Simulation summary

Crystal	Symmetry	Case	Theory	Remark	Result	experiment
Na4Ag3AuTe2Se2	No. 42	-	PBEsol	-	ΔH_f -0.52 eV per atom	-
WMo2VS8	No. 25	-	LDA	-	N(E) within ~0.4 eV of E_F 0.237 states/eV per atom	-
TiSTe	No. 156	nanosheet, 1 layer	PBE+D3(BJ)	-	N(E) within ~0.2 eV of E_F 0.450 states/eV per atom	-
InAlNSb	P3m1	(11-20) surface, 3.9 Å film	LDA	-	electron affinity (EA) 3.83 eV	-
alpha-sodium aluminum dioxide	-	-	PBE0@PBE	-	calculated largest gap near E_F 7.181 eV; calculated E_LUMO − E_HOMO 7.181 eV	-
lead monoselenide	No. 63	nanosheet, 1 layer	rev-vdW-DF2	-	energy of cleavage 0.43 J m-2	-
PdSb2	Pa-3	Ge substituting for Sb, 6.25% Ge	PBE	-	N(E) within ~0.4 eV of E_F 0.361 states/eV per atom	-
hexagonal gallium mononitride	-	(10-10) surface, 8.4 Å film	HSE06@PBE	-	electron affinity (EA) 3.87 eV	electron affinity = 4.06 eV ((10-10) face, scanning tunnelling spectroscopy in vacuum)
TiWC2	No. 166	-	LDA	-	ΔH_f -0.54 eV per atom	-
ordered Si0.5Ge0.5	No. 156	(11-20) surface, 7.9 Å film, hydrogen-capped	PBE	-	calculated E_g (direct) 1.245 eV	-
ordered Bi2S1.5Te1.5	No. 12	nanosheet, 1 layer	PBE+D3(BJ)	-	ionization energy 5.44 eV	-
Pb3SiC2	-	nanosheet	PBE	doubtful	WF 4.48 eV	-
scandium orthotantalate	No. 7	-	LDA	-	calculated bandgap 2.96 eV	-
Li2TaNbO6	No. 38	-	HSE06@PBE	-	calculated bandgap 5.40 eV	-
rutile tin(IV) oxide	-	(100) surface, 11.9 Å film	SevenNet-0 (machine-learned potential)	-	surface energy per unit area 1.03 J m-2	-
Ba2GeSe2TeS	No. 6	-	HSE06@PBE	-	calculated bandgap 2.03 eV	-